Computed values

When AgGeSbSe3 (P21/c) is calculated with DFT-r2SCAN, the bulk modulus is 12 GPa. We ran DFT-r2SCAN on TlCu3In6SiTe13 (P1) and found that its bulk modulus is 25 GPa. When RuMo2Se4 (P-1) is calculated with r2SCAN+rVV10, the bulk modulus is 53 GPa. We ran DFT-r2SCAN on LaGa(BO3)2 (R-3) and found that its bulk modulus is 160 GPa. We ran DFT-r2SCAN on ordered ZrSe0.25S0.75 (P-6m2) and found that its bulk modulus is 141 GPa. We ran DFT-r2SCAN on Fe2Co (P-3m1) and found that its bulk modulus is 197 GPa. When LiAlW2Si3N8 (P63/mmc) is calculated with DFT-r2SCAN, the bulk modulus is 159 GPa. When HgZnS2 (I-42d) is calculated with DFT-r2SCAN, the bulk modulus is 68 GPa. When α-MnSe (Fm-3m) is calculated with DFT-r2SCAN, the bulk modulus is 72 GPa. When Ti2MnNi3Sb3 (C2) is calculated with DFT-r2SCAN, the bulk modulus is 128 GPa. We ran DFT-PBEsol on ThFe4Sb12 (Im-3) and found that its bulk modulus is 103 GPa. We ran DFT-r2SCAN on KBa5Hf5NbO18 (Pmmm) and found that its bulk modulus is 171 GPa. We ran DFT-r2SCAN on Rh4Pd4Ge (I4/mmm) and found that its bulk modulus is 201 GPa. In experiments on LaN (Fm-3m), the bulk modulus is 135.5 GPa (powder, high-pressure XRD). We ran DFT-r2SCAN on lanthanum nitride (I4mm) and found that its bulk modulus is 119 GPa. We ran DFT-r2SCAN on LiY3O3N (Pm-3m) and found that its bulk modulus is 157 GPa. When Hf3NbB2BiS (P3m1) is calculated with DFT-r2SCAN, the bulk modulus is 135 GPa. When Fe5Ni4Si18 (I4/mmm) is calculated with DFT-r2SCAN, the bulk modulus is 187 GPa. When CuAl4O8H3 (P-6m2) is calculated with DFT-r2SCAN, the bulk modulus is 187 GPa. We ran DFT-r2SCAN on Li2CdGeS4 (I-42m) and found that its bulk modulus is 45 GPa. When Na2CaSi4 (R-3m) is calculated with r2SCAN+rVV10, the bulk modulus is 31 GPa. When chalcopyrite-type CuPN2 is calculated with r2SCAN+rVV10, the bulk modulus is 227 GPa. We ran r2SCAN+rVV10 on ordered Cs2Te1.5S1.5 (P21) and found that its bulk modulus is 16 GPa. We ran DFT-r2SCAN on Mg2ZnGa4 (I4/mmm) and found that its bulk modulus is 63 GPa. We ran DFT-r2SCAN on ScHf2Ir2PdBiSb2 (Imm2) and found that its bulk modulus is 138 GPa. When Li2ZnGeS4 (I-4) is calculated with DFT-r2SCAN, the bulk modulus is 46 GPa. When AgAuAs2Te2 (P-1) is calculated with r2SCAN+rVV10, the bulk modulus is 32 GPa. When TaWCr (Imma) is calculated with DFT-PBEsol, the bulk modulus is 266 GPa. In experiments on WSi2 (I4/mmm), the bulk modulus is 222 GPa. When hexagonal tungsten disilicide is calculated with DFT-r2SCAN, the bulk modulus is 238 GPa. When Pb2Be4O7 (P63mc) is calculated with DFT-PBEsol, the bulk modulus is 166 GPa. We ran r2SCAN+rVV10 on Ba3P2 (I-42d) and found that its bulk modulus is 31 GPa. When Ti4Re4H (P4/mmm) is calculated with DFT-r2SCAN, the bulk modulus is 240 GPa. In the lab, ZrMo2O8 (ε) shows a bulk modulus of 74 GPa. We ran DFT-r2SCAN on zirconium molybdate (P-3m1) and found that its bulk modulus is 29 GPa.